DFT results

Mo₄S₄SeTe₃ (space group Pm), +0.5% (001) biaxial strain by r2SCAN+D3(BJ) => lattice parameter along the a axis 5.723 angstrom, lattice constant b 3.331 angstrom, lattice parameter c 13.61 angstrom, theoretical density 6.233 g cm⁻³, avg. NN distance rNN 2.488 angstrom, minimum first-shell distance around Se 2.543 angstrom
Ta₂Nb₂WC₅ (space group R3̄m), -2% (0001) biaxial strain by r2SCAN (remark: doubtful: the k-mesh, or the interpolation on it, may be too coarse) => electronic density of states near the Fermi level (within about 0.2 eV) 0.342 states/eV per atom
Ge7Si (space group Cm) by GFN1-xTB (tight binding) => volume per atom 24.0 Å³/atom
Ba₃SrZr₂Pb₂O₁₂ (space group I4mm) by r2SCAN (remark: doubtful) => harmonic mean of the directional hole effective masses 0.722 m_e
Fe4CoPtNi4 (space group Pm) by MACE-MPA-0 (machine-learned potential) => ΔHf -0.05 eV atom⁻¹
tetragonal silicon disulfide, +1.6% (001) biaxial strain by WC => volume per atom 21.9 Å³/atom [experiment: unstrained SiS2 (I-42d): volume = 21.34 Å³/atom (diffraction)]
ZnCdBi₄O₁₂ (space group Pm) by PBE => volume per atom 14.5 Å³/atom
Ag₅CuSn₂ (space group Pm), +1% (001) biaxial strain by PBE => strain energy per atom 0.353 meV atom⁻¹
Li₆SbAsO₈ (space group P2) by PBE => calculated min. direct gap 3.372 eV
tungsten triselenide (WSe₃) (space group Pm3̄m) by PBEsol => volume per atom 29.2 Å³/atom
Hf₄AlC₃ (space group P6₃/mmc), at the lattice parameters of Nb₄AlC₃ by PBE => electronic density of states near the Fermi level (within about 0.4 eV) 0.227 states/eV per atom
W₂MoO₉ (space group Cmmm) by PET-OMat-S (machine-learned potential) => bulk modulus K 164 GPa
PtAu (space group P6̄m2), +2.25% biaxial strain in (0001), no Poisson relaxation by PET-OMAD-S (machine-learned potential) => strain energy per atom 25.52 meV atom⁻¹, mean in-plane normal stress in the tension-positive convention 10.11 GPa
LiMg₂Pt (space group Fm3̄m), -0.5% (001) biaxial strain by PET-OMAD-S (machine-learned potential) => volume per atom 16.0 Å³/atom
AgAlSSe (space group R3m), -3% biaxial strain in the (0001) plane by PET-OMAD-S+D3(BJ) (machine-learned potential) => volume per atom 21.6 Å³/atom
ordered Sn₀.₂₅Si₀.₇₅C (space group P4̄3m), +0.5% uniaxial deformation along [111] by PBE => volume per atom 11.9 Å³/atom
CsPt₂Se₃ (space group R3̄m), +2% (101̄0) biaxial strain by PBE => calculated bandgap 0.92 eV
Cr₂OTeI₂ (space group Pmm2) by HSE06 => largest local magnetic moment (spin contribution) 3.500 Bohr magnetons
ScIn3N4 (space group P3m1), +0.8% biaxial strain in the (0001) plane by PBEsol => out-of-plane strain normal to (0001) -0.845 %
boron nitride (BN) (space group F4̄3m), -1.2% uniaxial deformation along [110] by non-SCC DFTB (tight binding) => volume per atom 6.3 Å³/atom [experiment: unstrained BN (F-43m): volume = 5.91 Å³/atom (diffraction)]
SiTeH₂ (space group P4/mmm) by PBE (remark: without LO-TO splitting) => highest Γ-point phonon frequency 1194 cm-1
PbMo5Ge6 (space group P3m1) by PBE => theoretical density 7.593 g cm⁻³, avg. NN distance rNN 2.631 angstrom, lattice parameter along the a axis 3.983 angstrom, lattice parameter c 17.87 angstrom, average distance from the Mo site to its 4 nearest neighbors 2.592 angstrom
Co3ZnF8 (space group P2/m), +3% uniaxial strain along [010], other dimensions held by WC => largest local magnetic moment (spin contribution) 2.625 Bohr magnetons
L12 TiPd3 (space group Pm-3m), on the lattice of TiZn3 by PBE => product of resistivity and electron mean free path, averaged over directions 31.78 10⁻¹⁶ Ω m², Poisson's ratio from the Hill-averaged bulk and shear moduli 0.287, polycrystalline longitudinal elastic wave velocity vl 5.442 km s⁻¹, transverse wave speed cT in a polycrystalline solid 2.972 km s⁻¹, Debye temperature from elastic constants 399.3 K